Computed values

A (10-10)-oriented surface of Li3NdBi2 [P-3m1] (film thickness 4.0 Å) was studied in r2SCAN meta-GGA, where its total magnetic moment per atom equals 0.6 μB per atom. Within r2SCAN meta-GGA, a (1 0 0)-oriented surface of MgC2 [P4_2/mnm] (film thickness 11.8 Å) is found to have a surface energy γ of 1.2 J m-2. A (11-20)-oriented surface of Rh2CoAl [P3m1] (film thickness 6.7 Å) was studied in HSE06 hybrid DFT, where its calculated band gap equals 0.0 eV. Within PET-OMat-S (machine-learned potential), a Te-for-Zr substitution (Te_{Zr}) in ZrS3 [P2_1/m] (1 in every 8 substituted) (remark: doubtful: it includes the strain energy of another functional's geometry) is found to have an energy of substitution of 5.9 eV. A (1 1 0)-oriented surface of Sr4Mg5La [P4/mmm] (film thickness 5.7 Å) was studied in HSE12s, where its D(E) averaged from about 0.2 eV below to about 0.2 eV above EF equals 0.845 states/eV per atom. Within HSE06 hybrid DFT, a (1 1 0)-oriented surface of ScPtAgZn [F-43m] (film thickness 6.8 Å) is found to have a workfunction of 4.0 eV. A neutral Se interstitial in Hf2S3Se [Pm] (24-atom cell, from the pure elements) was studied in rVV10, where its defect formation energy equals 2.1 eV. A (1 1 0)-oriented surface of Cd2ZnSSe2 [Cmc2_1] (film thickness 6.2 Å) was studied in HSE06 hybrid DFT, where its VBM depth below vacuum equals 6.1 eV. Within r2SCAN meta-GGA, CsAgF3 [I4/mcm] is found to have a V/N of 17 Å³ per atom. Measurements on it find a volume of 17.94 Å³/atom (diffraction). The (100) surface of NpNi2Ge2 [I4/mmm] (4.0 Å film) was studied in HSE06 hybrid DFT (remark: not the ground state; doubtful: it includes the strain energy of another functional's geometry), where its surface energy γ equals 1.3 J m-2. Within PBEsol+DMFT, the (11-20) surface of WRuB4 [P-6m2] (8.7 Å film) is found to have a calculated band gap of 0.0 eV. The (11-20) surface of CdZn2S2Te [P3m1] (10.2 Å film) was studied in SG4 (remark: doubtful: it includes the strain energy of another functional's geometry), where its surface energy γ equals 0.3 J m-2. A neutral Te-on-S antisite (site 1 of 2) in Mo2S2SeTe [P-6m2] (36-atom cell) was studied in r²SCAN+D3(BJ), where its average nearest-neighbor outward relaxation at the defect site equals 0.127 Å and its largest host-atom relaxation distance equals 0.154 Å. The (11-20) surface of SrPt2Si [P6222] (10.3 Å film) was studied in HSE06 hybrid DFT, where its calculated band gap equals 0.0 eV. A (0 0 1)-oriented surface of RuCoAl [Cmcm] (film thickness 6.4 Å) was studied in DFT (PBEsol), where its total magnetic moment per atom equals 0.7 μB per atom. Within r²SCAN+rVV10+SOC, a K-for-Ce substitution (K_{Ce}) in CeNi2Al3 [P6/mmm] (1 in every 6 substituted) is found to have a D(E) averaged from about 0.4 eV below to about 0.4 eV above EF of 1.173 states/eV per atom. Within r2SCAN meta-GGA, neutral antisite Cu on the Pd sublattice (Cu_{Pd}) (next to 2 Cu, 8 Pd and 2 Zn) in Pd6CuZn2 [Fmmm] (relative to the pure elements, supercell of 27 atoms) is found to have a defect formation energy of 0.1 eV. Within DFT (PBEsol), a neutral Pt vacancy (V_{Pt}) (site 4 of 4) in Mn2Pt9Sn [P4/mmm] (24 atoms per supercell) is found to have a D(E) averaged from about 0.4 eV below to about 0.4 eV above EF of 0.705 states/eV per atom, a DOS spin polarization near EF of 28.80 %, a total spin magnetic moment of the cell of 16.47 μB and a largest on-site spin moment of 3.783 μB. Within HSEsol, the (100) surface of MoAlSb [I4mm] (8.6 Å film) (remark: doubtful: it includes the strain energy of another functional's geometry) is found to have a surface energy γ of 2.4 J m-2. A slab cut parallel to the (001) plane of CoNi2Al2 (roughly 7 angstroms thick, using the ordered phase's crystallographic axes, outermost nickel atoms replaced by silver) was studied in PBEsol+DMFT, where its maximum long-time d-shell magnetic moment in the paramagnetic phase equals 0.249 μB, its largest instantaneous d-shell moment m_inst equals 1.323 μB and its mass enhancement m*/m equals 1.392. A Bi-for-Se substitution (Bi_{Se}) (4-fold site) in Sr2SnSe4 [Ama2] (1 in every 16 substituted) was studied in BLYP, where its total spin magnetic moment of the cell equals 1 μB and its largest on-site spin moment equals 0.391 μB. Within r2SCAN meta-GGA, BaSe2S [P-42_1m] is found to have a calculated band gap of 1.3 eV. Within DFT (PBEsol), ZrNb2VN4 [Imm2] is found to have a formation enthalpy of -1.4 eV atom⁻¹. Within r2SCAN meta-GGA, InGaPAs [P2221] is found to have a calculated largest gap near EF of 0.797 eV and a calculated occupied-unoccupied gap of 0.797 eV.